tetragonal ZrMgSi (P4/nmm, tetragonal) by r2SCAN+rVV10 => calculated band gap 0.00 eV
orthorhombic NiBaC2 (Amm2, orthorhombic) by r2SCAN => calculated band gap 0.42 eV
SbOCl (P21/c) by HSE06 => calculated band gap 3.97 eV
spinel ZnGa2O4 (Fd-3m) by r2SCAN => calculated band gap 3.24 eV
rhombohedral Sc2GeBr2 (R-3m, rhombohedral) by QSGW => calculated band gap 0.61 eV
K2Sn2S5 (C2/c) by r2SCAN+rVV10 => calculated band gap 1.88 eV [lab value: band gap = 2.36 eV (monoclinic)]
monoclinic NaAsSe2 (Cc, monoclinic) by r2SCAN+rVV10 => calculated band gap 1.25 eV [lab value: NaAsSe2 (Pc): optical gap = 1.87 eV (roughly, from a Tauc plot that assumes a direct gap, at room temperature, by diffuse reflectance, on a powder)]
hexagonal Al9Fe2Ba (P6/mmm, hexagonal) by r2SCAN => calculated band gap 0.00 eV [lab value: band gap = 0 eV (hexagonal Al9Fe2Ba type, metallic, no gap)]
orthorhombic Y2Te3 (yttrium sesquitelluride) (Fddd, orthorhombic) by HSE06 => calculated band gap 1.17 eV
cubic ThCs2I6 (Fm-3m, cubic) by r2SCAN+rVV10 => calculated band gap 3.42 eV
orthorhombic Rh4La5P (Immm, orthorhombic) by r2SCAN => calculated band gap 0.00 eV
tetragonal PmRbF4 (P4/mmm, tetragonal) by HSE06 (remark: 4f levels left out) => calculated band gap 8.41 eV